α-SnSe [#62] by DFT-HSE06 → calculated minimum vertical gap between the valence and conduction bands 1.44 eV; vs measured: smallest direct gap 1.3 eV
marcasite-type FeSe2 by r²SCAN+rVV10 → longitudinal sound speed cl 6.09 km s⁻¹, transverse acoustic velocity 3.79 km s⁻¹, Debye temperature 489 K; vs measured: Debye temperature 366 K (calorimetric, near 0 K, from T^3 law)
fluorite-type LuH2 by vdW-DF2 → ΔHf -0.65 eV/atom; vs measured: formation enthalpy -208 kJ/mol
full-Heusler SnMnNi2 by AM05 → spin magnetic moment of Ni 0.24 μ_B, spin magnetic moment of Mn 3.41 μ_B
CdYCsSe3 [#63] by BEEF-vdW → ΔHf -1.40 eV/atom
KClO4 [Pnma] by HSE06+D3 → mean atomic volume 14.7 Å3/atom; vs measured: volume 14.80 Å³/atom (120 K, diffraction)
Sr2Co2O5 [Ima2] by r²SCAN+rVV10 → spin magnetic moment of Co 2.70 μ_B, spin magnetic moment of O 0.30 μ_B; vs measured: ordered moment 3.12 μB (for Co, give or take 0.13, the larger of two, on the octahedral site, at 10 K, by neutron diffraction, on a powder)
zinc blende InP by revTPSS → ΔHf -0.17 eV/atom; vs measured: formation enthalpy -75 kJ/mol (298 K, thermochemical tables)